(101̄1)-oriented hexagonal Mo₃N₂ surface (space group P6₃/mmc); r2SCAN meta-GGA; work function φ: 4.69 eV
(0 0 1)-oriented monoclinic TlCuSc₂S₄ surface (space group P2/m); r2SCAN+rVV10; E_vac − E_VBM: 4.02 eV
(0 1 2)-oriented orthorhombic AgHgTeI surface (space group Pmma); r2SCAN+rVV10; specific surface energy: 0.33 J m-2
triclinic Ca₆La₆AuGa₁₇O₆S₃₆ (space group P1); HSE06 hybrid DFT; cell volume per atom: 22.0 Å³ per atom
monoclinic LaHfTaW₂MoS₁₀ (space group P2₁/m); HSE06 hybrid DFT; calculated Eg (direct): 1.38 eV; calculated electronic band gap Eg with SOC included: 1.09 eV
Ho2O3 (space group C2/m); r2SCAN meta-GGA; cell volume per atom: 13.4 Å³ per atom; vs measured: Ho2O3 (Ia-3): volume = 14.80 Å³/atom (diffraction)
hexagonal RbKSe₂ (space group P6̄2m); r2SCAN+rVV10; crystal density: 3.25 g/cm^3; E_hull (compound itself excluded from the hull): 5 meV per atom; atomization energy per atom: 2.89 eV/atom
(1 1 1̄)-oriented triclinic HfGe₈Si₃Se₂₄ surface (space group P1); r2SCAN+rVV10 (remark: may be polar); specific surface energy: 0.56 J m-2
trigonal Li₂Ag₆Ru₃IrO₁₂ (space group P312); r2SCAN meta-GGA; largest atomic magnetic moment: 1.29 μ_B; magnetic polarization J: 0.28 T; Fermi-level spin polarization magnitude: 100 %; energy change from FM to the most stable non-FM ordering: 7.3 meV per magnetic atom
(0001)-oriented rhombohedral SrCu₉Al₄ surface (space group R3c); r2SCAN meta-GGA; specific surface energy: 1.47 J m-2
CuH2S4 (space group C2/m), (20-3) surface; r2SCAN+rVV10 (remark: perhaps lowered by a distortion); specific surface energy: 0.23 J m-2
monoclinic MgCd₂ZnS₄ (space group Pc); r2SCAN meta-GGA; net spin moment: 0.00 μB/atom
(3 1 0)-oriented cubic AgSn₃Te₄ surface (space group Pm3̄m); r2SCAN meta-GGA (remark: perhaps lowered by a distortion); specific surface energy: 0.26 J m-2
(112̄3)-oriented rhombohedral Ag₂MgSn₃Se₂S₆ surface (space group R3̄m); r2SCAN meta-GGA; specific surface energy: 0.46 J m-2
tetragonal Pb₂HfO₄ (space group P4₂/mbc); r2SCAN meta-GGA; CBM effective mass: 0.55 m₀
tetragonal Ba₂LuSi₂O₂S₄F₃ (space group P4/mmm), gap: HSE06, wavelength: 589, thickness: 500; r2SCAN meta-GGA; calculated EP at the smallest direct gap: 0.00 eV
Zn2NiAl2F14 (space group P-3), (0001) surface; r2SCAN+rVV10; ionization potential (semilocal DFT): 11.52 eV; electron affinity Eea calculated with a semilocal XC functional: 9.53 eV
orthorhombic TiNi₁₄Si (space group Amm2); r2SCAN meta-GGA (remark: the magnetic order is undecided); largest atomic magnetic moment: 0.79 μ_B; magnetic polarization J: 0.00 T; Fermi-level spin polarization magnitude: 0.00 %; energy change from FM to the most stable non-FM ordering: -1 meV per magnetic atom
(0001)-oriented trigonal Hf₂Zr₃N₆ surface (space group P3̄m1); r2SCAN meta-GGA; work function φ: 5.52 eV
tetragonal Ru₂GaAlGe (space group I4₁/amd); r2SCAN meta-GGA; calculated VBM–CBM gap: 0.00 eV
W2Si (space group P4/mmm), (001) surface, slab: large; r2SCAN meta-GGA; E_ads of H₂O (r2SCAN): -0.53 eV; E_ads of NH₃ (r2SCAN): -1.02 eV; H₂O adsorption energy minus NH₃ adsorption energy with the r2SCAN meta-GGA functional: 0.49 eV
Cs2Y3BO4N2 (space group R-3m); r2SCAN0; net spin moment: 0.00 μB/atom
Mn40Fe15B (space group P1); r2SCAN meta-GGA; bulk modulus B: 83 GPa
Cs18Br19 (space group P2/m); r2SCAN+rVV10; formation energy: -1.98 eV/atom
(1 0 3)-oriented tetragonal Ni₃CuZn₄ surface (space group P4/mmm), no spin; r2SCAN meta-GGA; specific surface energy: 1.65 J m-2
RbGaC9Te2 (space group C2/m); r2SCAN+rVV10; formation energy: -0.21 eV/atom
YF3 (space group P-3c1); HSE06 hybrid DFT; calculated VBM–CBM gap: 10.02 eV
SrMg2Al2N4 (space group P4/m); r2SCAN meta-GGA; cell volume per atom: 12.3 Å³ per atom
triclinic CuMgZnTe₃ (space group P1̄); r2SCAN+rVV10; net spin moment: 0.00 μB/atom
trigonal Mg₃Si₂Te₆ (space group P3̄1c); r2SCAN+rVV10; crystal density: 4.70 g/cm^3; E_hull (compound itself excluded from the hull): -9 meV per atom; atomization energy per atom: 3.34 eV/atom
LiYGe (space group F-43m); r2SCAN meta-GGA; G: 26 GPa; E-modulus: 66 GPa
cubic YB₆ (space group Pm3̄m); r2SCAN meta-GGA; G: 88 GPa; E-modulus: 227 GPa; vs measured: Young's modulus = 383 GPa